Within GGA-PBEsol, RbNaLiAsCl6 [R3] is found to have a formation enthalpy of -1.46 eV/atom.

trigonal CrNbP [No. 157] was studied in DFT-LDA, where its density of electronic states g(E) within roughly 0.4 eV on either side of the Fermi level equals 0.866 states/eV per atom and its maximum local spin moment equals 0.000 μB.

Within r²SCAN+SOC, trigonal Y<sub>3</sub>AsS<sub>2</sub> (11-20) [No. 164] (thickness t = 5.9 Å) is found to have a density of electronic states g(E) within roughly 0.2 eV on either side of the Fermi level of 0.335 states/eV per atom.

Experiment gives bulk BaZrO3 (cubic perovskite, Pm-3m) a smallest direct gap of 4.89 eV (UV-visible transmittance). Within HISS, the (11-20) surface of BaZrO3 [R-3c] (11.8 Å film) is found to have a calculated E<sub>g</sub>^dir of 5.902 eV.

Within DFT-LDA, Ba3Cu6Si2Ge [C2/m] (remark: doubtful: it includes the strain energy of another functional's geometry) is found to have a mixing energy relative to BaCu<sub>2</sub>Si and BaCu<sub>2</sub>Ge in the R-3m structure of 0.317 meV/atom.

Within r²SCAN+rVV10, P substituting for Se (site 2 of 6) in MgCd2Se3 [Cm] (1 in 12) (remark: doubtful: it includes the strain energy of another functional's geometry) is found to have a substitution energy of 2.47 eV.

Within r²SCAN, substitutional Hg on the Au site (HgAu) in tetragonal CuAu<sub>2</sub>Ti [No. 123] (1 out of 16) is found to have a density of electronic states g(E) within roughly 0.4 eV on either side of the Fermi level of 0.511 states/eV per atom, a spin polarization around the Fermi energy of 25.56 %, a net spin magnetic moment per cell of 7.319 μB and a maximum local spin moment of 0.778 μB.

Within PET-OMAD-S (machine-learned potential), tetragonal ordered Na<sub>0.25</sub>Li<sub>0.75</sub>BeSb [No. 107] is found to have a B<sub>0</sub> of 42 GPa.

Within rVV10, substitutional Ga on the Pb site (GaPb) in triclinic PbIn<sub>2</sub>Cl<sub>2</sub>Br<sub>2</sub> [No. 2] (1 out of 5) is found to have an a-axis length of 4.339 Å, a lattice parameter b of 7.094 Å, a lattice constant c of 8.319 Å, an average nearest-neighbor distance at the 6-coordinate dopant site of 2.715 Å and a ΔV/V (per-atom volumes) of -4.123 %.

monoclinic Al<sub>3</sub>Nb<sub>2</sub> [No. 12] was studied in HSE, where its density of electronic states g(E) within roughly 0.2 eV on either side of the Fermi level equals 0.318 states/eV per atom.

In the lab, CdO (Fm-3m) shows a mean surface energy of 0.5 J/m² (rough surface enthalpy from heat of dissolution of powder, heat of solution calorimetry). The (0001) surface of CdO [P63/m] (5.6 Å film) was studied in GGA-PBEsol, where its E<sub>surf</sub> equals 0.66 J/m^2.

A (100)-oriented surface of monoclinic SrTiO<sub>3</sub> (strontium titanium trioxide) [No. 11] (thickness t = 5.4 Å) was studied in r²SCAN, where its E<sub>surf</sub> equals 0.81 J/m^2.

Within vdW-DF2, Ruddlesden-Popper Al<sub>2</sub>Sm<sub>2</sub>SrO<sub>7</sub> is found to have a maximum local spin moment of 4.995 μB.

Within r²SCAN, orthorhombic Ga<sub>2</sub>NiBa [No. 63] is found to have an average volume per atom of 21.9 Å^3/atom.

Within HISS, a neutral native N interstitial (N<sub>i</sub>) in hexagonal Zr<sub>4</sub>AsN<sub>2</sub>S [No. 187] (supercell of 32 atoms) is found to have a density of electronic states g(E) within roughly 0.4 eV on either side of the Fermi level of 0.328 states/eV per atom.

Within GGA-PBEsol, orthorhombic PdSc (010) [No. 63] (thickness t = 9.8 Å) is found to have a vacuum work function of 3.47 eV.

Te substituting for Se in Bi4SeS [P-3m1] (1 in 6) was studied in GGA-PBEsol, where its density of electronic states g(E) within roughly 0.4 eV on either side of the Fermi level equals 0.460 states/eV per atom.

The neutral Na vacancy (VNa) (site 1 of 2) in rhombohedral SnSrNa<sub>2</sub>I<sub>6</sub> [No. 146] (supercell of 40 atoms) was studied in r²SCAN, where its net spin magnetic moment per cell equals 1 μB and its maximum local spin moment equals 0.057 μB.

orthorhombic Ga<sub>5</sub>AgCa<sub>6</sub> (010) [No. 65] (thickness t = 15.3 Å) was studied in r²SCAN, where its E<sub>surf</sub> equals 0.79 J/m^2.

Within PBEsol+DMFT, a sheet of monoclinic NiIrSe<sub>4</sub> [No. 12] (2-layer stack) is found to have a maximum dynamically screened moment of a d shell in the paramagnetic state of 0.043 μB, a maximum instantaneous local moment of a d shell of 1.083 μB and a quasiparticle mass renormalisation of 1.018.

Te substituting for S in BeCu2SiS4 [I-42m] (1 in 20) was studied in r²SCAN+rVV10, where its calculated max. energy gap near E<sub>F</sub> equals 1.675 eV and its calculated energy gap between occupied and unoccupied states equals 1.675 eV.

Within GGA-PBEsol, a neutral Ge vacancy (next to 3 C and 1 Si) in GeSi3C [Cm] (40-atom cell) is found to have a density of electronic states g(E) within roughly 0.4 eV on either side of the Fermi level of 0.204 states/eV per atom.

orthorhombic CuLi<sub>4</sub>NCl<sub>2</sub> (100) [No. 71] (thickness t = 9.0 Å) was studied in PBEsol+U, where its IP equals 3.24 eV.

Within r²SCAN, Hf4NbMoN6 [Amm2] is found to have an a-axis length of 5.506 Å, a lattice parameter b of 9.208 Å, a lattice constant c of 5.294 Å, a crystallographic density D<sub>x</sub> of 12.21 g cm⁻³, a mean nearest-neighbor separation of 2.221 Å and a mean nearest-neighbour (NN) distance of nitrogen for a coordination number of 6 of 2.241 Å.

The neutral Cu interstitial (Cu<sub>i</sub>) in monoclinic ordered In<sub>0.5</sub>Al<sub>0.5</sub>As<sub>0.375</sub>Sb<sub>0.625</sub> [No. 8] (supercell of 32 atoms) was studied in r²SCAN, where its maximum host-atom displacement Δr<sub>max</sub> equals 0.129 Å.

A (010) film of Cs<sub>2</sub>HOCl (around 9 Å in thickness, indices relative to the ordered structure's axes, outermost Cs exchanged for Rb) was studied in HSE, where its IP equals 5.77 eV.

A sheet of triclinic ZrS<sub>2</sub>Br<sub>2</sub> [No. 2] (2-layer stack) was studied in r²SCAN+D3(BJ), where its energy of cleavage equals 0.24 J/m^2.

tetragonal ordered MgSe<sub>0.5</sub>Te<sub>0.5</sub> (110) [No. 122] (thickness t = 8.8 Å) was studied in HSE, where its calculated bandgap energy equals 3.39 eV.

BaMnN3 [Cmcm] was studied in r²SCAN, where its formation enthalpy equals -0.62 eV/atom.

orthorhombic AuB [No. 69] was studied in MACE-MPA-0 (machine-learned potential) (remark: doubtful: it relaxed to a cell whose proportions differ from the given one's by over 8%), where its average volume per atom equals 14.6 Å^3/atom.

triclinic Zn<sub>3</sub>Hg<sub>6</sub>TeS<sub>5</sub>Se<sub>3</sub> [No. 1] (dopants on nearby sites) was studied in r²SCAN (remark: doubtful: the reference from which the result counts may be unsound), where its pair interaction energy (negative = attractive) equals -0.137 eV.

Within HSE, substitutional As on the N site (As<sub>N</sub>) (site 5 of 7) in rhombohedral VTi<sub>7</sub>CN<sub>7</sub> [No. 160] (14.3% As-doped) is found to have a density of electronic states g(E) within roughly 0.4 eV on either side of the Fermi level of 0.371 states/eV per atom.